Calculated properties

AgCuO2 in Pmna by MACE-MPA-0 (machine-learned potential) -> V/N 12.9 Å3/atom; vs measured: AgCuO2 (R-3m): volume 12.39 Å³/atom (diffraction)
Sc5Ru in C2/m by r²SCAN -> V/N 22.2 Å3/atom
MnRu2Sb in R-3m by HSE06 -> V/N 14.9 Å3/atom
Sc3Se2S in Cmcm by r2SCAN-L -> V/N 19.7 Å3/atom
TaCoRh in C2/m, -1.5% biaxial strain parallel to (001) by LDA -> V/N 13.0 Å3/atom
In2Al4Sb3As3 in P3m1 by MACE-MPA-0 (machine-learned potential) -> V/N 28.3 Å3/atom
BaTi2O5 in C2 by Hartree-Fock -> V/N 13.0 Å3/atom; vs measured: volume 12.70 Å³/atom (293 K, diffraction)
Ba2MgAs2 in Cmc21 by r²SCAN -> V/N 32.8 Å3/atom